DFT results

Task: estimate the DFT (LDA) result for RhCoPtAl (space group Pmmm) (spins parallel) (remark: doubtful).
Answer: atomic volume 12.7 Å3/atom

Q: What does DFT-PBEsol give for Cd4Be3S6Se (space group R3m)?
A: The atomic volume is 20.4 Å3/atom.

Q: What does r2SCAN+D3(BJ)-ATM give for Ba2GaNbO6 (space group P4/mmm) (-2.4% axial strain in the [100] direction)?
A: The atomic volume is 13.1 Å3/atom.

Task: estimate the DFT-PBEsol result for Ba2LaTaO6 (space group C2/m).
Answer: atomic volume 15.8 Å3/atom

Q: What does DFT-r2SCAN give for La4Al2O (space group I4/mmm)?
A: The atomic volume is 28.9 Å3/atom.

Q: What does DFT-r2SCAN give for RuTe5 (space group Cmmm)?
A: The atomic volume is 28.5 Å3/atom.

Task: estimate the DFT-PBEsol result for VSn3S5Se3 (space group Cm).
Answer: atomic volume 23.3 Å3/atom

Experiment gives unstrained VTe (P63/mmc) a volume of 20.61 Å³/atom (diffraction).
Q: What does DFT-PBEsol give for VTe (space group Cmcm) (+1.2% uniaxial strain along [100])?
A: The atomic volume is 20.8 Å3/atom.